First-principles data

We ran PBEsol on GePb4C (space group P3m1) and found that its computed bandgap is 0.0 eV.
When CoNi7Ge4Si4 (space group Pm, #6) (-1% biaxial strain parallel to (010)) is calculated with LDA, the computed bandgap is 0.0 eV.
We ran revPBE on Rb3La2P3 (space group R-3m, #166) (in the unit cell of Rb3Y2P3) and found that its computed bandgap is 0.0 eV.
We ran r2SCAN on TiPO4 (space group Cmcm, #63) (-1% biaxial strain parallel to (010)) and found that its computed bandgap is 0.0 eV.
When perovskite KCoF3 (space group Pm-3m) (on the lattice of KCrF3) is calculated with PBE, the computed bandgap is 0.0 eV.
We ran SCAN on Ga2TeS (space group Fmmm, #69) (P = 3 GPa) and found that its computed bandgap is 0.0 eV.
When In5P2As2Sb (space group I-4m2) is calculated with PBEsol0, the computed bandgap is 1.0 eV.
We ran LDA on Al6SbAs5 (space group P3m1, #156) and found that its computed bandgap is 0.4 eV.
When MgCu2 (space group I4/mmm) (-1.5% uniaxial strain along [100]) is calculated with PW91, the computed bandgap is 0.0 eV. In experiments on unstrained MgCu2 (Fd-3m), the band gap is 0 eV (metallic, no gap).
When MgO2 (space group R-3m, #166) (shear strain of +1.8% between the [1-100] and [0001] directions) is calculated with HSE06@PBE, the computed bandgap is 4.6 eV. In experiments on MgO2 (Pa-3), the optical gap is 4.41 eV (nanostructure, UV-Vis absorption).
When antiperovskite Sr3PbO is calculated with revTPSS, the computed bandgap is 0.0 eV.
We ran LDA on CdZnO2 (space group R-3m) (on the lattice of MgZnO2) and found that its computed bandgap is 0.3 eV.
When Li6AsO5Cl (space group F-43m, #216) (+0.75% biaxial strain parallel to (001)) is calculated with rSCAN, the computed bandgap is 4.6 eV.
We ran r2SCAN on Na2BiSbO6 (space group R3, #146) and found that its computed bandgap is 1.1 eV.
When Ta2MoOs (space group Fm-3m, #225) (+3% biaxial strain parallel to (001)) is calculated with PBE, the computed bandgap is 0.0 eV.
We ran HSE06@PBE on BaSrZrSnO6 (space group F-43m, #216) (uniaxial [001] strain of +3%, laterally clamped) and found that its computed bandgap is 5.8 eV.